BO adsorbed on Mo(321); optB88-vdW//rev-vdW-DF2 (remark: the same calculation in rev-vdW-DF2 missed its lab check); formation energy (against BH3(g), H2O(g) and H2(g)): -3.15 eV
SiO2/Si(001), O atom (bonded to 1 B at 1.37 Å and 1 Si at 1.61 Å with an angle of 129°; bonded to the added B; 4.2 Å into the amorphous SiO2 from the interface) at a Si dangling bond (backed by three O) with B in place of the Si (charge 0; 3.3 Å into the amorphous SiO2 from the interface) in a stack; HSE06 ΔSCF (remark: atoms' shifts narrowly missed their lab check; one small model of the interface); core-level O 1s binding-energy shift (relative to the mean line inside the amorphous SiO2 without the defect): -0.03 eV
substitutional Cu at the Si site 3.3 Å below the Ni/Si-terminated NiSi(010) surface, indices refer to a cell with b < a < c; RPBE on rescaled rev-vdW-DF2 geometries (remark: the same calculation in rev-vdW-DF2 missed its lab check on pure metals); substitution energy (Cu taken from solid Cu, Si returned to solid Si): 1.08 eV; segregation energy (from the like site 5.0 Å deep, negative if this site is favored): -0.10 eV
Ir(111)-(2×2)-O (θ = 1/4, fcc sites), C atom (in C2H5O; bonded to 3 H and C) of reacted Si(OEt)4 (split into C6H15O3Si (on Ir and O) and C2H5O (on Ir)), adsorbed at a surface density of 0.98 × 10¹⁴ per cm²; RPBE ΔSCF on r²SCAN+rVV10 geometries (remark: not checked against measurements; other products may be lower); core-level C 1s binding-energy shift (relative to C bonded to 3 H and C in gaseous Si(OEt)4, after adding the adsorbate-free surface's work function): -1.29 eV
gallium mononitride, vacant N site paired with a Cd-on-Ga substitution (Va_N–Cd_Ga), total magnetic moment 1 μB for q = +1 and 0 μB for q = 0; HSE06 + one-dimensional multiphonon theory (remark: one charge is never the lowest (negative U); such values missed their lab check badly, and real capture can be far faster); direct multiphonon capture cross-section at 300 K (hole capture at charge 0): 5.3e-16 cm²; direct multiphonon capture cross-section at 150 K (hole capture at charge 0): 8.9e-16 cm²; direct multiphonon capture cross-section at 450 K (hole capture at charge 0): 3.8e-16 cm²; direct multiphonon capture coefficient at 300 K (hole capture at charge 0): 5.3e-09 cm³/s; activation energy of the capture cross-section near 300 K (hole capture at charge 0): -0.02 eV
reaction Co(tmeda)Cl2* + Al* → Co(tmeda)Cl* + AlCl* on Al/Co-terminated CoAl(110), tmeda: tetramethylethylenediamine; harmonic transition-state theory on RPBE//rev-vdW-DF2 (remark: may include the slab's own magnetism; the path may rise further; only an estimate, as no saddle converged; further bonds break past the saddle); log10 of the forward rate constant in s⁻¹ (200 °C, per site at unit coverages): 5.2; log10 of the forward rate constant in s⁻¹ (300 °C, per site at unit coverages): 6.4; log10 of the forward rate constant in s⁻¹ (400 °C, per site at unit coverages): 7.2
nickel monoaluminide (Pm-3m), free-standing (100) slab, 0.72 nm thick,, ordered array of 6.1 chlorine adatoms per nm² on the upper face of 5 atomic layers ending in aluminum on both sides; DFT (r2SCAN) (remark: this method missed its lab check on elements' work functions); work function (mean of the top and bottom faces): 4.70 eV
polar orthorhombic Hf0.5Zr0.5O2 (space group 29) with a cation-site Ce fraction of 12.5%, σ = 0, Hf14Zr14Ce4O64 SQS (one configuration), monodomain, direction 1 = longest axis, direction 3 = +P defined from the fluorite structure; DFT-LDA (remark: not checked against measurements); piezoelectric constant d33: -3.6 pm/V; piezoelectric constant d31: -0.3 pm/V; piezoelectric constant d32: -2.0 pm/V; piezoelectric constant d15: -0.7 pm/V; piezoelectric constant d24: 9.0 pm/V; piezoelectric constant d33,f of a clamped film (along c): -4.51 pm/V
wurtzite AlN (P63mc), N on Al's site, charge -2, spin 1, about Cs symmetry, nucleus: Al with 4 N at 1.86 to 1.92 Å, 2.89 Å from the atom with the most spin; DD-PBE0 on HSE06 geometries; quadrupole coupling eQVzz/h of ²⁷Al: 8.29 MHz; net spin on the atom (in its Voronoi cell): 0.033 electrons
bare (0001)-oriented α-Al2O3 substrate, ordered monolayer of the thiol C11H24OS (R-SH → RS* + H*, R = 11-hydroxyundecyl, H* on a surface anion); BEEF-vdW on rev-vdW-DF2 geometries (remark: this kind of calculation missed its lab check); packing density with the lowest energy per molecule (out of 2.56, 3.41 and 5.11): 3.41 molecules/nm²
half-Heusler MgAuSn; DFT (PBEsol); lattice constant a: 6.4204 Å [expt.: a = 6.41 Å (diffraction)]
C-type scandium sesquioxide, interstitial P atom (P_i); G₀W₀@r²SCAN + r²SCAN relaxation energies (remark: a lower state may be missing; the guest may have taken a host atom's site; the host's gap may be too narrow; not converged with the cell's size; not checked against measurements); transition level above valence band (-1/-3): 4.99 eV